Calculated properties

* Ti6MnP2 (P-62m), (10-10) surface, 5.9 Å film: r²SCAN (remark: doubtful) N(E) within ~0.2 eV of E_F 0.746 states/eV per atom, degree of spin polarisation around E_F 0.29 %, largest local magnetic moment (spin contribution) 1.278 Bohr magnetons
* yuanjiangite (AuSn), W substituting for Au (W_{Au}), 1 in 16: DFT-LDA (remark: doubtful: it includes the strain energy of another functional's geometry) substitutional energy 2.48 eV
* BaOsCoO6 (P312), neutral Co interstitial (Co_{i}), 27-atom cell: r²SCAN net magnetic moment of the simulation cell (spin only) 0.000 Bohr magnetons, largest local magnetic moment (spin contribution) 0.026 Bohr magnetons
* Hf4BN3 (Pm-3m): DFT-LDA N(E) within ~0.4 eV of E_F 0.277 states/eV per atom
* K2P2O5F2 (C2/c), Cs substituting for K (Cs_{K}), 1 in 8: HSE substitutional energy 0.16 eV
* SrGeOSe2(100) slab (P2_12_12_1), 4.6 Å film: r²SCAN surface energy 0.38 J/m2
* MgBeGe2P4 (C2): r²SCAN median optical transition energy 4.756 eV, mixing energy relative to MgGeP2 and BeGeP2 in the I-42d structure 46.66 meV per atom
* BaZn6Si2 (P4/mmm), Cd substituting for Zn (Cd_{Zn}) (12-fold site), 1 in 24: r2SCAN+D4 substitutional energy 0.10 eV
* In6Sn7 (R-3m): MACE-MPA-0 (machine-learned potential) enthalpy of formation 0.06 eV atom⁻¹
* Ru2RhCo2Al5 (P1), Ni substituting for Co (Ni_{Co}) (14-fold site), 1 in 6: r2SCAN+rVV10 N(E) within ~0.4 eV of E_F 0.358 states/eV per atom
* Zr2Co2Au (P4/mbm), neutral Co antisite on the Zr site (Co_{Zr}), 30-atom cell, from the pure elements: MACE-MPA-0 (machine-learned potential) defect formation enthalpy ΔH_f 2.21 eV
* TiIrGa5 (P4/mmm): PBEsol+DMFT largest screened d-shell local moment in the paramagnetic phase 0.206 Bohr magnetons, largest unscreened (instantaneous) d-shell local moment 1.653 Bohr magnetons
* MgY3Zn4 (R-3m), neutral Zn vacancy (V_{Zn}) (8-fold site), 32-atom cell, from the pure elements: r²SCAN defect formation enthalpy ΔH_f 1.24 eV
* CdMo11Ir4 (I4_1/amd), far pair: GGA-PBEsol N(E) within ~0.4 eV of E_F 1.052 states/eV per atom
* Mn3Co4Ga (I4/mmm), (100) surface, 9.9 Å film: HSEsol net magnetic moment μ 2.19 μ_B/atom
* ZrPdSb (Pnma): DFT-LDA (remark: doubtful: it includes the strain energy of another functional's geometry) enthalpy of formation -0.80 eV atom⁻¹
* Co2PdAl3 (P4/mmm): r²SCAN cell parameter a 2.806 Å, cell length c 9.346 Å
* dihafnium silicide (Hf2Si) (I4/mcm): LAK N(E) within ~0.4 eV of E_F 0.356 states/eV per atom
* V2Pd2AgAu (C2): WC net magnetic moment μ 0.00 μ_B/atom
* cubic La2O3 (Ia-3), Mo substituting for La (site 1 of 2), 1 in 16: r²SCAN (remark: doubtful) largest local magnetic moment (spin contribution) 2.039 Bohr magnetons
* NaIrPb2O6 (R3), neutral H interstitial, 40-atom cell, from the pure elements: DFT-LDA (remark: doubtful: it includes the strain energy of another functional's geometry) defect formation enthalpy ΔH_f -1.12 eV
* thortveitite (scandium disilicate) (C2/m), Cr substituting for Si (Cr_{Si}), 1 in 8: GGA-PBEsol net magnetic moment of the simulation cell (spin only) 2 Bohr magnetons
* Mn2Pd3Ag6 (C2/m): PET-OMat-S (machine-learned potential) Debye temperature (elastic) 259.4 K
* K2NbRuO6 (Fm-3m): GGA-PBEsol N(E) within ~0.4 eV of E_F 0.484 states/eV per atom
* LiO (C2/m): HSE calculated band gap E_g 5.03 eV [expt.: LiO (P63/mmc): optical gap = 3.0 eV (powder, 295 K, UV/Vis diffuse reflectance)]
* FeCoPtNi5 (P4/mmm), neutral Fe vacancy (V_{Fe}), 32-atom cell, from the pure elements: MACE-MPA-0 (machine-learned potential) defect formation enthalpy ΔH_f 1.86 eV
* Ca5Ir3O12 (P-62m), B substituting for O (B_{O}) (5-fold site), 1 in 24: r²SCAN (remark: doubtful: the average over energy may be far from the value at the Fermi level itself, and can even change the other way) N(E) within ~0.4 eV of E_F 0.504 states/eV per atom
* MoZn3(0001) slab (P6_3/mmc), 15.5 Å film: optB86b-vdW workfunction 4.62 eV
* ordered Al1.5Ga0.5Te5 (Cm): r2SCAN+rVV10 mixing energy relative to Ga2Te5 and Al2Te5 in the Cmc21 structure 0.011 meV per atom
* Ca2MgCu2 (P-3m1), neutral Cu vacancy (V_{Cu}), 30-atom cell: GGA-PBEsol N(E) within ~0.4 eV of E_F 0.672 states/eV per atom
* NiAgAl2(110) slab (P4/mmm), 10.2 Å film: HSE workfunction 4.70 eV
* Ti10ON (P-1): HSE (remark: doubtful: it includes the strain energy of another functional's geometry) enthalpy of formation -0.86 eV atom⁻¹